Computed values

## monoclinic BaGa2O4 (#8)
HSE06 results
mean atomic volume: 16.9 Å3/atom

## trigonal Cs5Ag3Cl4 (#164)
vdW-DF3-opt2 results
mean atomic volume: 37.7 Å3/atom

## orthorhombic AgCuSe (#63)
HSE06 results
mean atomic volume: 21.1 Å3/atom
experiment: AgCuSe (Pmmn): volume 17.57 Å³/atom (diffraction)

## orthorhombic CsKSnF4 (#62)
r2SCAN results
mean atomic volume: 21.7 Å3/atom

## cubic K4Sn23 (#217), spin-restricted
r²SCAN+rVV10 results
mean atomic volume: 34.5 Å3/atom
experiment: K4Sn23 (Pm-3n): volume 32.24 Å³/atom (diffraction)

## CaBiS2Cl (C2/m)
r²SCAN+rVV10 results
mean atomic volume: 26.0 Å3/atom

## orthorhombic K2Au3 (#71)
r2SCAN results
mean atomic volume: 27.0 Å3/atom
experiment: volume 27.04 Å³/atom (diffraction)

## rhombohedral LiAgB2 (#160)
PBEsol results
mean atomic volume: 11.0 Å3/atom

## Pd3InPbSe2 (R-3m)
r2SCAN results
mean atomic volume: 20.9 Å3/atom

## hexagonal In2Ga4O9 (#193)
r2SCAN results
mean atomic volume: 11.0 Å3/atom

## La2MgTiO6 (P21/c)
r2SCAN results
mean atomic volume: 12.2 Å3/atom
experiment: volume 12.10 Å³/atom (diffraction)

## orthorhombic Mg2In (#62)
r2SCAN results
mean atomic volume: 22.5 Å3/atom

## Mo2CF2 (P-3m1)
vdW-DF-cx results
mean atomic volume: 12.3 Å3/atom

## tetragonal Cs3Te2Cl2 (#139)
r²SCAN+rVV10 results
mean atomic volume: 38.3 Å3/atom

## hexagonal RhBe3 (#194)
r2SCAN results
mean atomic volume: 9.3 Å3/atom

## orthorhombic KAuS2 (#47)
r²SCAN+rVV10 results
mean atomic volume: 25.3 Å3/atom

## TaRuPt4Si (P4/mmm)
r2SCAN results
mean atomic volume: 15.3 Å3/atom

## rhombohedral Li3Ga4 (#160)
r2SCAN results
mean atomic volume: 16.0 Å3/atom

## cubic NaLi2Sb (#216)
r2SCAN results
mean atomic volume: 21.1 Å3/atom

## beta-Tl2TeO3
r2SCAN results
mean atomic volume: 21.4 Å3/atom
experiment: Tl2TeO3 (Pban): volume 20.07 Å³/atom (diffraction)

## rhombohedral SnHPO3 (#146)
r²SCAN+rVV10 results
mean atomic volume: 15.8 Å3/atom
experiment: SnHPO3 (Cc): volume 14.62 Å³/atom (295 K, diffraction)

## tetragonal CdInAlTe4 (#82)
r²SCAN+rVV10 results
mean atomic volume: 33.6 Å3/atom

## cubic Rb2KScBr6 (#225)
r²SCAN+rVV10 results
mean atomic volume: 36.2 Å3/atom

## tetragonal CsGa2SbSe2 (#115)
r²SCAN+rVV10 results
mean atomic volume: 29.4 Å3/atom

## cubic SrCuH3 (#221)
r2SCAN results
mean atomic volume: 10.5 Å3/atom

## cubic Cr3As (#223)
r2SCAN results
mean atomic volume: 13.1 Å3/atom

## tetragonal ZrAl2Si (#139)
r2SCAN results
mean atomic volume: 16.7 Å3/atom

## tetragonal Ba2NF (#141)
r2SCAN results
mean atomic volume: 23.2 Å3/atom

## Cs2SnGeBr6 (P21/m)
r2SCAN results
mean atomic volume: 40.1 Å3/atom

## CsNbMoO6 (P41)
r2SCAN results
mean atomic volume: 16.0 Å3/atom

## LiNiN (P-6m2)
r²SCAN+rVV10 results
mean atomic volume: 12.4 Å3/atom

## trigonal As2Se3 (#164)
r²SCAN+rVV10 results
mean atomic volume: 23.4 Å3/atom
experiment: As2Se3 (P21/c): volume 25.93 Å³/atom (diffraction)